formula	space group	experiment	method	result
K2GeF6	P63mc	-	r²SCAN	rigidity modulus 15 GPa; Young modulus 39 GPa
Zr2Ni2GaSb	P-4m2	-	r²SCAN+rVV10	cell volume per atom 17.8 Å^3/atom
Li2Cd2In	R-3m	-	r²SCAN, from the optical spectrum	Drude plasma energy ħω_p 6.15 eV
ScO(OH)	R3m	-	G0W0@r²SCAN	calculated Eg^dir (G0W0+SOC) 8.07 eV; calculated difference between the direct and fundamental band gaps (G0W0+SOC) 0.21 eV
rock-salt YSb	Fm-3m	formation enthalpy -50 kcal/mol (NaCl type)	r²SCAN+rVV10	formation enthalpy -1.41 eV/atom
GaAsO4	C222_1	-	r²SCAN+rVV10	net spin moment 0.00 Bohr magnetons per atom
Al2SeS2	Cc	-	HSE	calculated energy band gap 3.15 eV
KTl3SnS3	Cc	-	r²SCAN	net spin moment 0.00 Bohr magnetons per atom
PdPtCd2	P4/mmm	-	r²SCAN	cell volume per atom 16.9 Å^3/atom
Li2O	Fm-3m	electronic permittivity 2.68 (infrared reflectivity)	r²SCAN	high-frequency dielectric constant 2.74; lowest optic-mode frequency ω_opt,min 459 cm⁻¹; maximum zone-center phonon frequency with LO-TO splitting 734 cm⁻¹; reciprocal effective permittivity for polarons (1/ε∞ − 1/ε0) 0.222
Sr4AlSi7	R3	-	r²SCAN	ρ 3.33 g cm⁻³; E_compound − E_competing phases 30 meV atom⁻¹; cohesive energy per atom 4.03 eV/atom; density of states at the Fermi energy 0.21 per eV per atom
BaTe3	Cmcm	-	r²SCAN+rVV10	cell volume per atom 35.9 Å^3/atom